Crystal & Space group & measured & Method & Calculated E_gap [eV] \\
\hline
La2Bi4O9 & C2, no. 5 & - & an optimally tuned hybrid with spin-orbit coupling & 2.68 \\
SrAl2O4 (strontium aluminate) & P2_1/c, no. 14 & SrAl2O4 (P21): band gap 6.5 eV & an optimally tuned hybrid with spin-orbit coupling & 7.92 \\